r2SCAN+rVV10 gives Mg7Si3O13 in P-43n a formation energy of -2.99 eV per atom.
optB86b-vdW gives Ca4Bi2Te3I2 in P-3m1 a formation energy of -1.36 eV per atom.
r2SCAN meta-GGA gives ScRu3Si2 in P6/mmm a formation energy of -0.57 eV per atom.
r2SCAN meta-GGA predicts that Cs2SnI6 in Fm-3m has a formation energy of -1.08 eV per atom.
DFT (PBEsol) gives Li2CoRhO4 in R-3m a formation energy of -1.38 eV per atom.
r2SCAN+rVV10 gives Li5TiP3 in Imm2 a formation energy of -0.88 eV per atom.
r2SCAN meta-GGA predicts that CaNi2Si in P63/mmc has a formation energy of -0.55 eV per atom.
DFT (PBE) gives Co2MnSn in Fm-3m a formation energy of -0.08 eV per atom. Experimentally, it has a formation enthalpy of -62.5 kJ/mol (give or take 0.029, at 298 K, by direct synthesis calorimetry).
r2SCAN meta-GGA predicts that LuYS2 in R-3m has a formation energy of -2.17 eV per atom.
rev-vdW-DF2 predicts that BPS4 in I222 has a formation energy of -0.30 eV per atom.
r2SCAN+rVV10 gives TaO2I in Cmcm a formation energy of -2.32 eV per atom.
r2SCAN meta-GGA gives Zr2Be2P3 in R-3m a formation energy of -0.93 eV per atom.
r2SCAN meta-GGA gives KReO4 in C2/m a formation energy of -2.02 eV per atom. As measured, KReO4 (tetragonal, I41/a) has a formation enthalpy of -1098 kJ/mol, or -1.897 eV/atom.
r2SCAN+rVV10 predicts that Heusler Cu2TiIn in Fm-3m has a formation energy of -0.17 eV per atom.
r2SCAN meta-GGA gives Tl8B2Se6BrCl in Amm2 a formation energy of -0.54 eV per atom.
r2SCAN meta-GGA gives Zr6CoBi2 in P-62m a formation energy of -0.40 eV per atom.
r2SCAN+rVV10 gives CaTe2 in Pa-3 a formation energy of -1.20 eV per atom.
HSE06 hybrid DFT predicts that Mg3GaN3 in R3m has a formation energy of -0.67 eV per atom.
r2SCAN+rVV10 gives Cs2PuCl6 in P-3m1 a formation energy of -2.35 eV per atom. In the lab, it shows a formation enthalpy of -1950 kJ/mol (298 K, solution calorimetry in aqueous acid).
r2SCAN+rVV10 predicts that LiLaI2 in P3m1 has a formation energy of -1.22 eV per atom.
r2SCAN meta-GGA predicts that NaCa2N in P-3m1 has a formation energy of -0.67 eV per atom.
r2SCAN+rVV10 predicts that UO3 in Cmmm has a formation energy of -3.05 eV per atom. When UO3 (phase not stated) is measured, the formation enthalpy is -291 kcal/mol (298 K).
r2SCAN+rVV10 predicts that TiNb2Cd in Cmm2 has a formation energy of 0.01 eV per atom.
r2SCAN+rVV10 gives PtPI in F-43m a formation energy of -0.29 eV per atom.